rock salt MgS (Fm-3m, no. 225); MS2 (remark: without LO-TO splitting); top optical phonon: 237 cm⁻¹ [measured: highest zone-centre phonon = 240 cm⁻¹ (infrared spectroscopy)]
hexagonal InN; r²SCAN (remark: without LO-TO splitting); top optical phonon: 573 cm⁻¹ [measured: InN (F-43m): highest zone-centre phonon = 457 cm⁻¹ (film, Raman scattering)]
kyawthuite (BiSbO4); PET-MAD, harmonic, on a structure that the potential relaxed and DFT didn't (remark: without LO-TO splitting); top optical phonon: 762 cm⁻¹ [measured: highest zone-centre phonon = 783 cm⁻¹ (powder, Raman)]
CsCl-type CsI (Pm-3m); revPBE (remark: without LO-TO splitting); top optical phonon: 33 cm⁻¹ [measured: highest zone-centre phonon = 63.71 cm⁻¹ (measured phonon dispersion)]
rutile ZnF2 (P42/mnm); revTPSS (remark: without LO-TO splitting); top optical phonon: 500 cm⁻¹ [measured: highest zone-centre phonon = 522 cm⁻¹ (rutile, B2g Raman)]
tetragonal BiOBr (P4/nmm); r²SCAN+D4 (remark: without LO-TO splitting); top optical phonon: 474 cm⁻¹
Ti2InC (P63/mmc); GGA-PBE (remark: without LO-TO splitting); top optical phonon: 624 cm⁻¹
rock salt SrO; r²SCAN0 (remark: without LO-TO splitting); top optical phonon: 224 cm⁻¹ [measured: highest zone-centre phonon = 227 cm⁻¹ (infrared dielectric response)]
HoPO4 (I4_1/amd, no. 141); PBEsol, harmonic, on the crystal relaxed again in that (remark: without LO-TO splitting); top optical phonon: 1042 cm⁻¹ [measured: highest zone-centre phonon = 1057 cm⁻¹ (Raman)]
Ta4AlC3 MAX phase; BLYP (remark: without LO-TO splitting); top optical phonon: 638 cm⁻¹ [measured: highest zone-centre phonon = 685 cm⁻¹ (α, highest Raman-active mode, E1g, Raman spectroscopy)]
3R-LaCuO2; vdW-DF2 (remark: without LO-TO splitting); top optical phonon: 592 cm⁻¹ [measured: highest zone-centre phonon = 652 cm⁻¹ (3-layer polytype, powder, Raman)]
zinc blende InAs; r²SCAN+D4 (remark: without LO-TO splitting); top optical phonon: 213 cm⁻¹ [measured: highest zone-centre phonon = 218.7 cm⁻¹ (zinc blende, 300 K, micro-Raman backscattering)]
Ta2AlC MAX phase; rVV10 (remark: without LO-TO splitting); top optical phonon: 641 cm⁻¹
zircon-type LuVO4 (I41/amd); optB88-vdW (remark: without LO-TO splitting); top optical phonon: 890 cm⁻¹ [measured: highest zone-centre phonon = 900 cm⁻¹ (single crystal, polarized micro-Raman spectroscopy)]
rutile-type MnF2; vdW-DF-cx (remark: without LO-TO splitting); top optical phonon: 451 cm⁻¹ [measured: highest zone-centre phonon = 476 cm⁻¹ (polarized Raman scattering at room temperature)]
honeycomb Na2IrO3; optB88-vdW (remark: without LO-TO splitting); top optical phonon: 525 cm⁻¹